Calculated properties

Na4CoO3 (Cc, #9) by GGA-PBE → theoretical band gap 0.74 eV
CdI2-type hafnium(IV) selenide by HSE → theoretical band gap 1.16 eV [experimental value: band gap 1.1 eV]
α-gallium germanium telluride by r²SCANh → theoretical band gap 1.03 eV
Dy2CuO4 (I4/mmm, #139) by r²SCAN → volume 12.2 A^3/atom
CaMnO2 (R-3m) by r²SCAN → volume 12.2 A^3/atom
Tl2FeVS4 (P4222, #93) by HSE → magnetization M 0.00 Bohr magnetons per atom
KC2N3 (Amm2) by r²SCAN → ΔH_f -0.10 eV/atom
thallium indium selenide (I-4m2, #119) by HSE → theoretical band gap 1.54 eV [experimental value: TlInSe2 (I4/mcm): band gap 1.18 eV (300 K, optical absorption edge)]
zinc-blende chromium(III) nitride by r²SCAN → largest atomic magnetic moment 1.80 μB, saturation magnetization 1.17 T, magnitude of the spin polarization at the Fermi level 3 %, energy change from FM to the most stable non-FM ordering 19 meV per magnetic atom [experimental value: CrN (phase not stated): ordered moment 2.4 μB (for Cr, 77 K)]
Li2Ga (Cmcm) by GGA-PBE → volume 15.5 A^3/atom [experimental value: volume 15.83 Å³/atom (diffraction)]
La2Cu2Cd (P4/mbm) by r²SCAN → volume 24.1 A^3/atom
CuNbI6 (P2/m), shells: Cu 3d I 5p by PBE-1/2 on Cu 3d and I 5p → PBE-1/2 lowest direct band gap minus fundamental band gap with the copper 3d and iodine 5p states corrected 0.03 eV
KNaLiP (F-43m, #216) by HSE → theoretical direct band gap 2.34 eV
K2Ag3InTe4 (P42/nnm, #134) by HSEsol → magnetization M 0.00 Bohr magnetons per atom
InVO4 (Cmcm) by r²SCAN → bulk modulus 87 GPa [experimental value: bulk modulus 69 GPa (powder, synchrotron X-ray diffraction in a diamond-anvil cell)]
Cs2NaInH6 (Fm-3m, #225) by HSE → theoretical direct band gap 2.63 eV
BaSr2F6 (I4/mmm, #139) by PBE0 → ΔH_f -4.08 eV/atom
ordered Rb0.5Na0.5O (P63/mmc, #194) by r²SCAN → ΔH_f -1.15 eV/atom
VNiGe (Pnma, #62) by r²SCAN → magnetization M 0.00 Bohr magnetons per atom
MoB2O6 (Pmn21) by r²SCAN+U → ΔH_f -2.27 eV/atom
LaTiO2N (I212121) by HSE → theoretical band gap 2.29 eV
Pb2Cu2F15 (P-1, #2) by GGA-PBE → density 4.22 g/cm^3, ΔE vs. competing phases 45 meV per atom, energy of cohesion 3.07 eV/atom
ThOsAl2Si (I4mm, #107) by r²SCAN → ΔH_f -0.62 eV/atom
Ge(TeO3)2 (P-3, #147) by GGA-PBE → ΔH_f -1.05 eV/atom